Calculated properties

* marcasite FeS2 in Pnnm, (001) surface, 8.5 Å film: r²SCAN (remark: doubtful: the gap is so narrow that the bands may be crossed or inverted) calculated minimum vertical band gap 0.191 eV
* CuPt-ordered GaP<sub>0.5</sub>As<sub>0.5</sub>(11-20) in R3m, 8.0 Å film: WC (remark: doubtful: it includes the strain energy of another functional's geometry) surface formation energy 0.74 J m-2
* 3R-MoSSe, nanosheet, 2 layers: PBE+D3(BJ) (remark: doubtful) E<sub>vac</sub> − E<sub>CBM</sub> 4.91 eV
* TaW<sub>2</sub>N<sub>3</sub> in Pm: GGA-PBEsol near-Fermi-level density of states (DOS, window half-width ≈ 0.4 eV) 0.447 states/eV per atom
* Pd2GeSi in Pmn21, (100) surface, 5.2 Å film: GGA-PBEsol surface formation energy 1.38 J m-2
* CdCr<sub>2</sub>S<sub>4</sub> in I4<sub>1</sub>/amd, gold-on-cadmium substitution, 1 in 4: GGA-PBE calculated largest spacing between adjacent energy levels near the Fermi level 0.204 eV, calculated E<sub>gap</sub> (HOMO-LUMO) 0.000 eV [experimental value: undoped CdCr2S4 (spinel, Fd-3m): optical gap 1.57 eV (absorption edge)]
* ThRhGa in P-62m: r²SCAN near-Fermi-level density of states (DOS, window half-width ≈ 0.4 eV) 0.607 states/eV per atom
* YScIn<sub>2</sub>N<sub>4</sub>(010) in Cm, 8.3 Å film: SevenNet-0 (machine-learned potential) surface formation energy 1.56 J m-2
* face-centered cubic Ag, substitutional lithium impurity, 1 in 27: PET-OMat-S (machine-learned potential) energy of substitution -0.63 eV
* PbAl<sub>2</sub>HfO<sub>6</sub>(11-20) in P-3m1, 5.2 Å film: HSE E<sub>vac</sub> − E<sub>CBM</sub> 2.38 eV
* Au, (111) film, about 12 Å thick, with Pd for the outermost Au: GGA-PBE (remark: doubtful) near-Fermi-level density of states (DOS, window half-width ≈ 0.2 eV) 0.578 states/eV per atom
* ordered Sn<sub>0.0625</sub>Ge<sub>0.0625</sub>Si<sub>0.875</sub> in P-42m, neutral interstitial copper, 32-atom cell, from the pure elements: GGA-PBE (remark: doubtful: it includes the strain energy of another functional's geometry) defect formation enthalpy ΔH<sub>f</sub> 1.41 eV
* ordered Mg<sub>0.5</sub>Zn<sub>0.5</sub>O in P3m1, neutral magnesium-on-zinc antisite defect, 36-atom cell: revTPSS calculated largest spacing between adjacent energy levels near the Fermi level 1.913 eV, calculated E<sub>gap</sub> (HOMO-LUMO) 1.913 eV [experimental value: Mg0.5Zn0.5O (alloy, P63mc): band gap 4.5 eV (film)]
* Cd2AsBr in R3m, sheet, 1 layer: LAK (remark: doubtful: it includes the strain energy of another functional's geometry) formation energy from the elements -0.51 eV atom⁻¹
* Al<sub>2</sub>CTe in R3m: SevenNet-l3i5 (machine-learned potential) lowest zone-center optical phonon frequency (negative if imaginary) 97.30 cm^-1
* Pt<sub>2</sub>Ga<sub>3</sub>(0001) in P-3m1, 10.4 Å film: GGA-PBE electron work function 4.24 eV